| Formula | Symmetry | Case | Method | Result | experiment |
|---|---|---|---|---|---|
| ordered Ge0.5Sn0.5C | R3m | - | r2SCAN+rVV10 | D_calc 6.481 g/cc; average nearest-neighbor distance 2.027 Å; cell parameter a 3.357 Å; unit cell dimension c 16.96 Å; avg. NN distance at the Sn site (3 neighbors) 2.101 Å | - |
| TaSi2C3 | P3m1 | - | DFT (PBEsol) | D_calc 6.552 g/cc; average nearest-neighbor distance 1.936 Å; cell parameter a 3.163 Å; unit cell dimension c 15.98 Å; avg. NN distance at the Ta site (4 neighbors) 2.054 Å | - |
| CsScHf2O6 | Amm2 | - | r2SCAN meta-GGA | D_calc 7.399 g/cc; average nearest-neighbor distance 2.105 Å; cell parameter a 8.161 Å; unit-cell edge length b 5.762 Å; unit cell dimension c 6.021 Å; avg. NN distance at the Cs site (20 neighbors) 3.293 Å | - |
| RbNaCuBr4 | I-4m2 | - | DFT (PBEsol) | D_calc 3.296 g/cc; average nearest-neighbor distance 2.616 Å; cell parameter a 7.442 Å; unit cell dimension c 8.946 Å; avg. NN distance at the Na site (4 neighbors) 2.864 Å | - |
| NbMn2Al | Fm-3m | - | DFT (PBE) | D_calc 7.088 g/cc; average nearest-neighbor distance 2.595 Å; cell parameter a 5.994 Å; avg. NN distance at the Mn site (8 neighbors) 2.595 Å | - |
| TaMo2 | Fmmm | - | DFT (PBE) | D_calc 12.49 g/cc; average nearest-neighbor distance 2.729 Å; cell parameter a 3.204 Å; unit-cell edge length b 4.593 Å; unit cell dimension c 13.47 Å; avg. NN distance at the Ta site (8 neighbors) 2.794 Å | - |
| FePTe3 | C2/m | - | rev-vdW-DF2 | D_calc 6.411 g/cc; average nearest-neighbor distance 2.481 Å; cell parameter a 6.731 Å; unit-cell edge length b 11.70 Å; unit cell dimension c 6.561 Å; angle between the a and c axes of the conventional cell 109.6 degrees | - |
| HfSiC2 | P63mc | - | DFT (PBEsol) | D_calc 7.347 g/cc; average nearest-neighbor distance 1.968 Å; cell parameter a 3.287 Å; unit cell dimension c 11.14 Å; avg. NN distance at the Hf site (4 neighbors) 2.127 Å | - |
| TaSnTe4 | P2/m | - | PBE+D3(BJ) | D_calc 7.665 g/cc; average nearest-neighbor distance 2.819 Å; cell parameter a 6.281 Å; unit-cell edge length b 3.772 Å; unit cell dimension c 7.421 Å; angle between the a and c axes of the conventional cell 93.42 degrees | - |
| AlB3As4 | P-43m | biaxially strained by -4.5% in the (001) plane | DFT (PBEsol) | D_calc 4.993 g/cc; average nearest-neighbor distance 2.109 Å; shortest bond length from Al to its first coordination sphere 2.284 Å; first-shell Al bond distance (max.) 2.284 Å; ε⊥ (normal to the (001) plane) 3.106 % | - |
| MoMnB4 | Pmmm | - | DFT (PBEsol) | D_calc 6.627 g/cc; average nearest-neighbor distance 1.916 Å; cell parameter a 3.027 Å; unit-cell edge length b 3.059 Å; unit cell dimension c 5.254 Å; avg. NN distance at the Mo site (12 neighbors) 2.342 Å | - |
| GaSc3N4 | Pmm2 | - | DFT (PBE) | D_calc 4.141 g/cc; average nearest-neighbor distance 2.081 Å; cell parameter a 3.627 Å; unit-cell edge length b 4.521 Å; unit cell dimension c 6.373 Å; mean first-shell distance at the Sc site 2.149 Å | - |
| zinc-blende molybdenum mononitride | - | - | DFT (PBEsol) | D_calc 7.514 g/cc; average nearest-neighbor distance 1.991 Å; cell parameter a 4.598 Å; minimum distance from Mo to any other atom 1.991 Å | MoN (hexagonal): density = 9.18 g/cm³ (theoretical (full) density) |
| Ga6NP3Sb2 | P3m1 | - | r2SCAN meta-GGA | D_calc 4.969 g/cc; average nearest-neighbor distance 2.323 Å; cell parameter a 3.917 Å; unit cell dimension c 19.34 Å; mean first-shell distance at the Ga site 2.415 Å | - |
| KTaO3 (potassium tantalate) | Pm-3m | - | DFT (PBE) | D_calc 6.822 g/cc; average nearest-neighbor distance 2.180 Å; cell parameter a 4.026 Å; avg. NN distance at the K site (8 neighbors) 2.847 Å | density = 7.012 g/cm³ (cubic perovskite), a = 3.989 Å (cubic perovskite) |
| KLiTa2O6 | Cmmm | - | DFT (PBE) | D_calc 6.583 g/cc; average nearest-neighbor distance 2.143 Å; cell parameter a 7.955 Å; unit-cell edge length b 8.000 Å; unit cell dimension c 3.995 Å; avg. NN distance at the K site (8 neighbors) 2.786 Å | - |
| GeTe3O | Cm | - | rev-vdW-DF2 | D_calc 5.784 g/cc; average nearest-neighbor distance 2.398 Å; cell parameter a 14.85 Å; unit-cell edge length b 4.171 Å; unit cell dimension c 9.842 Å; angle between the a and c axes of the conventional cell 117.3 degrees | - |
| LaBiTe3 | Cmcm | - | DFT (PBE) | D_calc 6.643 g/cc; average nearest-neighbor distance 3.053 Å; cell parameter a 6.055 Å; unit-cell edge length b 14.74 Å; unit cell dimension c 8.187 Å; avg. NN distance at the Bi site (3 neighbors) 3.027 Å | - |
| Y2CoAg | P4/mmm | - | DFT (PBEsol) | D_calc 7.019 g/cc; average nearest-neighbor distance 2.928 Å; cell parameter a 3.344 Å; unit cell dimension c 7.291 Å; avg. NN distance at the Y site (13 neighbors) 3.118 Å | - |
| GaBAsSb | Pmm2 | - | DFT (PBE) | D_calc 5.458 g/cc; average nearest-neighbor distance 2.310 Å; cell parameter a 3.833 Å; unit-cell edge length b 3.886 Å; unit cell dimension c 5.662 Å; avg. NN distance at the B site (4 neighbors) 2.279 Å | - |
| Mo4InSe8 | F-43m | uniaxially strained by +1.5% along [110] | DFT (PBEsol) | D_calc 6.925 g/cc; average nearest-neighbor distance 2.491 Å; shortest bond length from In to its first coordination sphere 2.534 Å; first-shell In bond distance (max.) 2.536 Å | - |
| Ca2Bi2O5 | P21/c | - | DFT (PBE) | D_calc 6.388 g/cc; average nearest-neighbor distance 2.169 Å; cell parameter a 7.283 Å; unit-cell edge length b 6.637 Å; unit cell dimension c 6.346 Å; angle between the a and c axes of the conventional cell 101.5 degrees | Ca2Bi2O5 (P-1): density = 6.468 g/cm³ (from XRD lattice parameters) |
| TiWTe8 | P422 | - | DFT (PBEsol) | D_calc 7.428 g/cc; average nearest-neighbor distance 2.816 Å; cell parameter a 6.447 Å; unit cell dimension c 6.738 Å; avg. NN distance at the Ti site (8 neighbors) 2.853 Å | - |
| CsTiOSe | Pmm2 | - | DFT-LDA | D_calc 4.615 g/cc; average nearest-neighbor distance 2.267 Å; cell parameter a 3.478 Å; unit-cell edge length b 4.113 Å; unit cell dimension c 6.936 Å; avg. NN distance at the O site (2 neighbors) 1.885 Å | - |